DFT results

According to r2SCAN+rVV10, corrected for spin-orbit coupling, orthorhombic Ba₂HgS₅ [#62] has an energy of formation of -1.38 eV/atom.
At the r2SCAN+D3 level, half-Heusler BiGdPd shows an elastic constant C33 of 146 GPa, an elastic constant C44 of 42.6 GPa and an elastic constant C66 of 42.6 GPa.
At the vdW-DF-cx level, FeCr2O4 [Fd-3m] shows an energy of formation of -1.77 eV/atom. In experiments on it, the formation enthalpy is -1444.7 kJ/mol (chromite, 298 K).
According to DFT-HSE06, xenotime yttrium phosphate [#141] (at the r2SCAN geometry) has a theoretical band gap of 7.83 eV. As measured, it has an optical gap of 8.55 eV (powder, 7 K, exciton peak in VUV luminescence excitation spectrum).
According to DFT-r2SCAN, β-silicon carbide has an isotropic shear modulus of 203 GPa, an isotropic Young's modulus of 469 GPa, an isotropic Poisson's ratio of 0.156, an elastic constant C11 of 414 GPa, an elastic constant C12 of 134 GPa and an elastic constant C13 of 134 GPa. In experiments on it, the shear modulus is 168 GPa (β, single crystal, unrelaxed, resolved on {111}<110> slip system, from measured elastic constants), the Young's modulus is 400 GPa (β, ceramic), the Poisson's ratio is 0.17 (β), the C11 is 395 GPa (3C, single crystal) and the C12 is 142 GPa (β, single crystal, 298 K).
According to r2SCANh, tetragonal zirconia has a lattice constant a of 3.593 Å and a lattice constant c of 5.209 Å. In experiments on it, a = 5.11 Å (tetragonal, face-centred fluorite-type cell).
At the r2SCAN0 level, strontium carbide-I shows a volume of 19.0 Å³/atom. Experimentally, it has a volume of 19.09 Å³/atom (diffraction).
According to DFT-PBE, CsCdInTe3 [C2/c] has an energy of formation of -0.66 eV/atom.
According to BLYP, pyrochlore yttrium dititanate [#227] has an isotropic shear modulus of 95.5 GPa, an isotropic Young's modulus of 243 GPa, an isotropic Poisson's ratio of 0.271, an elastic constant C11 of 322 GPa, an elastic constant C12 of 104 GPa and an elastic constant C13 of 104 GPa. Experiment gives Y2Ti2O7 (Fd-3m) a C11 of 329.5 GPa (single crystal, resonant ultrasound spectroscopy).
At the HSE06+D3 level, B1 lanthanum monosulfide shows a volume of 24.0 Å³/atom. In the lab, it shows a volume of 25.08 Å³/atom (diffraction).
At the vdW-DF-cx level, tetragonal Au₂Ho [#139] shows a volume of 20.0 Å³/atom. Measurements on Au2Ho (I4/mmm) find a volume of 20.15 Å³/atom (diffraction).
At the LAK level, B20 iron germanide shows a spin moment of Fe of 2.82 μB. Experiment gives it an ordered moment of 1 μB (cubic B20, for Fe, quoted from earlier work).
At the SCAN level, rhodochrosite (MnCO3) [R-3c] (remark: in its own antiferromagnetic order) shows a net moment of 0.00 μB/atom.
According to PBEsol, Reuss's bound at 300 K, on the crystal relaxed again in that, szomolnokite (FeSO₄·H₂O) has a bulk modulus of 46 GPa. In experiments on it, the bulk modulus is 45.2 GPa (high-pressure XRD).
According to rev-vdW-DF2, rock-salt TiN [Fm-3m] has a bulk modulus of 290 GPa. Measurements on TiN (Fm-3m) find a bulk modulus of 270 GPa (polycrystal, 298 K).
According to DFT-PBE, cubic lutetium oxide [#206] has an isotropic shear modulus of 69.4 GPa, an isotropic Young's modulus of 180 GPa, an isotropic Poisson's ratio of 0.297, an elastic constant C11 of 228 GPa, an elastic constant C12 of 108 GPa and an elastic constant C13 of 108 GPa. When it is measured, the shear modulus is 69.31 GPa (Mn2O3 type, polycrystal, 293 K, 96% dense, resonance), the Young's modulus is 204 GPa and the Poisson's ratio is 0.3 (ceramic).
At the SCAN level, cubic ErPt₃ [#221] shows a lattice constant a of 4.027 Å. Experimentally, ErPt3 (Pm-3m) has a = 4.05 Å (ordered Cu3Au type).
At the revPBE+D3 level, BiMn2O5 [Pbam] (remark: D3 may have made this false) shows a bulk modulus of 141 GPa. Measurements on it find a bulk modulus of 138 GPa (synchrotron powder XRD in diamond anvil cell).
According to B3LYP, zinc-blende indium arsenide has a Debye temperature of 249 K. When it is measured, the Debye temperature is 249 K (sphalerite, 0 K).
According to vdW-DF3-opt2, tetragonal europium orthovanadate [#141] has a lattice constant a of 7.267 Å and a lattice constant c of 6.384 Å. When it is measured, a = 7.237, c = 6.367 Å (zircon).
According to PET-OMATPES (a learned potential that was trained on r2SCAN), at its own relaxed structure and not DFT's, half-Heusler HfPtSn has an energy of formation of -1.10 eV/atom.
At the HSE06+D3 level, zinc-blende mercury telluride shows a theoretical band gap of 0.00 eV. Experimentally, HgTe (F-43m) has a band gap of 0.0 eV (zincblende, 298 K, zero-gap, direct).
According to r2SCANh, Ti5Ge3 [P63/mcm] has a spin moment of Ti of 0.00 μB.
At the LAK level, KBO2 [R-3c] shows a volume of 13.9 Å³/atom. When KBO2 (R-3c) is measured, the volume is 14.37 Å³/atom (diffraction).